Y-Mg-Ga compound YMgGa (P63/mmc, No. 194) by r²SCAN → volume 22.1 Å³ per atom; vs measured: YMgGa (P-62m): volume 22.47 Å³/atom (293 K, diffraction)
ZnSnSb2 (zinc tin antimonide) (P-4m2, No. 115) by r2SCAN+rVV10 → volume 31.1 Å³ per atom
Ba-Pd-Zn-Sn compound Ba2Pd4ZnSn3 (P-4m2, No. 115) by r²SCAN → volume 23.8 Å³ per atom
Hf-Ti-Zn compound HfTiZn17 (R3m, No. 160) by r²SCAN → volume 14.5 Å³ per atom